First-principles data

We ran PBEsol on Sr2TiSnO6 (space group Fm-3m, cubic) ((001)-plane biaxial strain: +2%, cell clamped out of plane) (remark: doubtful) and found that its electron band mass is 3.06 m_0. When BC2N (space group P2221, orthorhombic) is calculated with LDA, the atomic volume is 5.7 Å³/atom. When ordered InGa0.5Al0.5O3 (space group P-6m2, hexagonal) (+2% isotropic strain within the (11-20) plane) is calculated with PBEsol, the ε(0) is 12.2. We ran PBEsol on Fe3CoPdNi (space group Cm, monoclinic) and found that its net magnetic moment μ is 1.73 μB/atom. We ran PET-OMat-S (machine-learned potential) on Ag2LiScCl6 (space group Fm-3m, cubic) and found that its E_f is -1.34 eV per atom. We ran GFN1-xTB (tight binding) on Pb4CdSe5 (space group I4/mmm) and found that its C44 is 11.65 GPa and its Poisson's ratio ν_H in the Hill approximation is 0.323. When NbNiSi (space group F-43m, cubic) ((111)-plane biaxial strain: -2.25%, cell clamped out of plane) is calculated with PBEsol, the DOS near E_F (about ±0.2 eV) is 0.886 states/eV per atom, the ⟨v_F⟩ is 3.252 10⁵ m/s, the strain energy E_s is 21.72 meV/atom and the average in-plane stress (σ_xx + σ_yy)/2 (tensile > 0) is -10.90 GPa. When Au3Cu3Sn2 (space group P-6m2, hexagonal) is calculated with MACE-MPA-0 (machine-learned potential), the E_f is 0.00 eV per atom. When CoPdGe (space group P4/nmm, tetragonal) (at the lattice parameters of TiPdGe) is calculated with LDA, the calculated bandgap energy is 0.00 eV. When monoclinic Nb6C5 (-2.4% isotropic strain within the (001) plane) is calculated with PBEsol, the lattice parameter a is 5.310 Å, the cell length b is 9.177 Å, the length of lattice vector c is 5.498 Å, the ρ_calc is 8.091 g/cm^3, the nearest-neighbor distance averaged over all atoms is 2.124 Å and the shortest C–neighbor distance in the first coordination shell is 2.102 Å. Experiment gives Nb6C5 (C2/m) a = 5.447, b = 9.435, c = 5.447 Å (diffraction, on the paper's own axes). When ordered Mg0.25Zn0.75S (space group P3m1, trigonal) is calculated with MACE-MPA-0 (machine-learned potential), the lowest zone-center optical phonon frequency (negative if imaginary) is 52.70 1/cm. When Sc2PCl3 (space group P4/mmm, tetragonal) (-1.5% [110] uniaxial strain) is calculated with PBEsol, the DOS near E_F (about ±0.2 eV) is 0.313 states/eV per atom, the strain energy E_s is 1.724 meV/atom and the uniaxial stress (tension positive) is -1.579 GPa. We ran GFN1-xTB (tight binding) on Al5P3As2 (space group R3m) and found that its C44 is 29.68 GPa, its Poisson's ratio ν_H in the Hill approximation is 0.287, its hardness (Vickers, empirical estimate) is 5.158 GPa, its aggregate compressional wave velocity V_P is 6.257 km/s, its transverse acoustic velocity v_T in polycrystalline form is 3.418 km/s and its θ_D from elastic constants is 408.4 K. When ordered ZnSn0.5Ge0.5O3 (space group R3, rhombohedral) is calculated with rigid-ion Morse (force field), the incompressibility is 165 GPa. When MnFeCo2Ni4 (space group Pmm2, orthorhombic) is calculated with vdW-DF-cx, the DOS near E_F (about ±0.2 eV) is 1.022 states/eV per atom, the spin polarization near the Fermi level is -5.95 % and the highest spin moment of any atom is 2.968 μ_B. We ran PBEsol on Ni3Pt (space group Pm-3m, cubic) (at the lattice parameters of Ni3Fe) and found that its DOS near E_F (about ±0.2 eV) is 1.633 states/eV per atom, its spin polarization near the Fermi level is -45.85 %, its G_VRH is 138.1 GPa, its Young's modulus E in the Hill approximation is 368.0 GPa, its C11 is 473.3 GPa and its C12 is 312.9 GPa. We ran PBEsol on ordered HfGe0.5Si0.5O4 (space group Pm, monoclinic) and found that its direction-averaged hole mass m_h (harmonic mean) is 1.746 m_0. We ran PBEsol on Cs3TaO8 (space group I-42m, tetragonal) (remark: without LO-TO splitting) and found that its highest-frequency Γ mode without LO–TO splitting is 901 1/cm. Experiment gives Cs3TaO8 (I-42m) a highest zone-centre phonon of 830 cm⁻¹ (powder, room-temperature Raman). We ran HSE03 on BiSbSeTe2 (space group C2/m, monoclinic) (67% unlike-species pairs, C2/m ordering) (remark: doubtful: it includes the strain energy of another functional's geometry) and found that its ΔE relative to the C2/m ordered structure (56% unlike pairs) is 1.230 meV/atom. We ran EAM (force field) on CoFe (space group R-3m, rhombohedral) and found that its relative total energy (Cmmm phase taken as zero) is 38.13 meV/atom. We ran PBE+D3(BJ) on Sn5SSe5Te4 (space group P3m1) (remark: doubtful: the average over energy may be far from the value at the Fermi level itself, and can even change the other way) and found that its DOS near E_F (about ±0.4 eV) is 0.373 states/eV per atom. We ran rigid-ion Morse (force field) on ordered Sn0.25Ge0.25Si0.5O2 (space group Cmm2, orthorhombic) and found that its lowest zone-center optical phonon frequency (negative if imaginary) is -47.60 1/cm. We ran SevenNet-l3i5 (machine-learned potential) on CuZnO2 (space group P-4m2, tetragonal) and found that its incompressibility is 121 GPa. When gallium arsenide is calculated with LDA (remark: without LO-TO splitting), the highest-frequency Γ mode without LO–TO splitting is 274 1/cm. Measurements on GaAs (F-43m) find a highest zone-centre phonon of 267.5 cm⁻¹ (zone-centre TO phonon). We ran PBEsol on Ge3C2Si (space group P63/mmc) and found that its atomic volume is 12.6 Å³/atom. We ran PET-OMAD-S (machine-learned potential) on RePt9 (space group P-6m2, hexagonal) (external pressure of 6 GPa) and found that its atomic volume is 14.7 Å³/atom. When tin (space group Fm-3m, cubic) is calculated with PBE, the incompressibility is 48 GPa. In experiments on Sn (I41/amd), the bulk modulus is 53 GPa. When bismuth monotelluride (space group P-3m1, trigonal) (+0.8% isotropic strain within the (0001) plane) is calculated with PET-MAD-S 1.6+D3(BJ) (machine-learned potential), the atomic volume is 35.0 Å³/atom. Experimentally, unstrained BiTe (P-3m1) has a volume of 33.94 Å³/atom (diffraction). When 2H-tungsten diselenide (-3.6% isotropic strain within the (0001) plane) is calculated with LDA, the strain energy E_s is 43.52 meV/atom and the average in-plane stress (σ_xx + σ_yy)/2 (tensile > 0) is -10.26 GPa. We ran HSE06@PBE on Zn4SnSiO8 (space group I-4) (-0.5% biaxial strain in the (110) plane) (remark: doubtful: the step to a band edge, which was taken from another method's bands, may not hold here) and found that its calculated bandgap energy is 3.64 eV. When palladium pernitride (space group I41/amd, tetragonal) is calculated with PBE, the DOS near E_F (about ±0.2 eV) is 0.873 states/eV per atom. We ran PBEsol on Na3AlCSe (space group Ima2, orthorhombic) (-1% isotropic strain within the (001) plane) and found that its direction-averaged hole mass m_h (harmonic mean) is 1.629 m_0, its strain energy E_s is 0.921 meV/atom and its average in-plane stress (σ_xx + σ_yy)/2 (tensile > 0) is -0.640 GPa.